copper chromium diselenide (space group R3m), at 15 GPa by r2SCAN → net spin moment 0.75 μB per atom
L12 PtFe3 (space group Pm-3m) by vdW-DF-cx → net spin moment 2.12 μB per atom [experiment: saturation moment per atom = 2.15 μB]
IrNiCuAl intermetallic (space group F-43m), on the lattice of IrPtCuAl by HSEsol → net spin moment 0.12 μB per atom
Sc5Cr intermetallic (space group Cmmm) by LDA (remark: not the ground state) → net spin moment 0.54 μB per atom
Cr3WSb8 (chromium tungsten antimonide) (space group P422), -3.6% biaxial strain in the (110) plane, other dimensions held by PBEsol → net spin moment 0.38 μB per atom
GdIr2Ga2 intermetallic (space group I4/mmm), +2% uniaxial strain along [001] by r2SCAN → net spin moment 1.45 μB per atom
Mn5Fe intermetallic (space group Cmmm) by r2SCAN (remark: doubtful) → net spin moment 1.29 μB per atom
L10 PdCo by PBEsol → net spin moment 1.11 μB per atom [experiment: PdCo (Fm-3m): saturation moment per atom = 1.16 μB (extrapolated to 0 K and infinite field, magnetic induction)]
Ti3Rh2CoAl3 (space group P-62m) by PBEsol+SOC → net spin moment 0.05 μB per atom
Fe3Ge (space group Pm-3m), +1.6% biaxial strain in the (001) plane by HSE06 → net spin moment 2.13 μB per atom [experiment: unstrained Fe3Ge (cubic L1_2 (ε1), Pm-3m): saturation moment per atom = 1.65 μB (0 K)]
TiZr2MoN4 (titanium zirconium molybdenum nitride) (space group P3m1), on the lattice of TiNb2MoN4 by HSE06 → net spin moment 0.21 μB per atom
MoFeCoSi (molybdenum iron cobalt silicide) (space group F-43m) by HSE06 → net spin moment 0.73 μB per atom
MnPd2PtO6 (space group Cmmm), -0.75% biaxial strain in the (001) plane by PBEsol → net spin moment 0.37 μB per atom
TiMn2O6 (titanium manganese oxide) (space group P-31m) by LDA (VWN) (remark: not the ground state) → net spin moment 0.67 μB per atom
inverse Heusler SnRuMn2 (space group F-43m), -1.5% biaxial strain in the (111) plane by HSE06 → net spin moment 2.03 μB per atom
dicobalt silicide (space group Fm-3m), -2% biaxial strain in the (001) plane by r2SCAN+rVV10 → net spin moment 0.28 μB per atom
MoCr2Al intermetallic (space group Fm-3m) by PBEsol → net spin moment 0.73 μB per atom
MnPd5 (space group P-62m) by HSEsol (remark: not the ground state) → net spin moment 0.99 μB per atom
SrMn2As2 (strontium manganese arsenide) (space group P-3m1) by LDA (remark: not the ground state) → net spin moment 0.73 μB per atom
Hf2MnFeRu4 intermetallic (space group I4/mmm), on the lattice of Ta2MnFeRu4 by r2SCAN → net spin moment 0.95 μB per atom
EuAgSeF (space group P4/nmm), +1% uniaxial strain along [110] by r2SCAN+SOC → net spin moment 1.74 μB per atom
Fe5Ga intermetallic (space group C2/m), +2.4% uniaxial strain along [010], other dimensions held by r2SCAN → net spin moment 2.13 μB per atom
Mg2NiO3 (magnesium nickel oxide) (space group P-3m1) by HSE06 → net spin moment 0.33 μB per atom
Au2TiAl (space group P4/mmm) by HISS → net spin moment 0.30 μB per atom